| compound | space group | system | method | volume per atom [Å³ per atom] | expt. |
|---|---|---|---|---|---|
| Br₃Li₆N | Fm3̄m | at a pressure of 12 GPa | PBE | 14.0 | Br3Li6N (Fm-3m) at ambient pressure: volume 17.59 Å³/atom (diffraction) |
| Al₂NbNi₉ | P4/mmm | - | PBE | 11.6 | - |
| Y6InAlN8 | C2/m | +0.75% uniaxial strain along [100] | PET-OMAD-S (machine-learned potential) | 13.3 | - |
| VO2(B) | C2/m | - | PET-OMat-S (machine-learned potential) | 12.0 | volume 11.42 Å³/atom (diffraction) |